rVV10 gives rhombohedral SnSc2Te4 [R-3m] (remark: without LO-TO splitting) a top zone-centre optical mode of 225 1/cm.
MACE-MPA-0 (machine-learned potential) predicts that tetragonal MnPtBi [P42/mmc] (remark: without LO-TO splitting) has a top zone-centre optical mode of 159 1/cm.
GGA-PBE gives orthorhombic LiYZr2O6 [Amm2] (remark: without LO-TO splitting) a top zone-centre optical mode of 763 1/cm.
GGA-PBEsol gives tetragonal Ba2TiNbO6 [P4/mmm] (at 2.5 GPa) (remark: without LO-TO splitting) a top zone-centre optical mode of 616 1/cm.
PBE+D3(BJ) gives monoclinic ordered Cd0.5Mg0.5Cl2 [C2/m] (remark: without LO-TO splitting) a top zone-centre optical mode of 295 1/cm.
PET-MAD-S 1.6 (machine-learned potential) predicts that orthorhombic Ti2TaVSi8 [C222] (remark: without LO-TO splitting) has a top zone-centre optical mode of 440 1/cm.
PET-OMat-S+D3(BJ) (machine-learned potential) gives trigonal InGa3Se3S [P3m1] (at 3 GPa) (remark: without LO-TO splitting) a top zone-centre optical mode of 326 1/cm.
SevenNet-0 (machine-learned potential) predicts that orthorhombic Cd2Hg2SeTe3 [Pmm2] (remark: without LO-TO splitting) has a top zone-centre optical mode of 149 1/cm.
SevenNet-l3i5 (machine-learned potential) predicts that monoclinic GaAl2Sb2As [Cm] (remark: without LO-TO splitting) has a top zone-centre optical mode of 325 1/cm.
PET-MAD-S 1.6 (machine-learned potential) gives trigonal HfMoN2 [P-3m1] (remark: without LO-TO splitting) a top zone-centre optical mode of 493 1/cm.
GGA-PBEsol predicts that a freestanding sheet of C (remark: without LO-TO splitting) has a top zone-centre optical mode of 1578 1/cm.
PET-OMat-S (machine-learned potential) predicts that calcite-type CrBO3 (remark: without LO-TO splitting) has a top zone-centre optical mode of 1221 1/cm.
PET-OMat-S (machine-learned potential) predicts that rhombohedral PrY [R-3m] (remark: not the ground state; without LO-TO splitting) has a top zone-centre optical mode of 103 1/cm.
GGA-PBEsol gives ZrTiO4 [P-4m2] (at 12 GPa) (remark: without LO-TO splitting) a top zone-centre optical mode of 713 1/cm. Measurements on ZrTiO4 (alloy, Pbcn) at ambient pressure find a highest zone-centre phonon of 799 cm⁻¹ (Raman spectroscopy).
LDA gives trigonal VSTe [P-3m1] (remark: doubtful; without LO-TO splitting) a top zone-centre optical mode of 388 1/cm.
SevenNet-0 (machine-learned potential) gives cubic Ag2SiF6 [Fm-3m] (remark: without LO-TO splitting) a top zone-centre optical mode of 684 1/cm.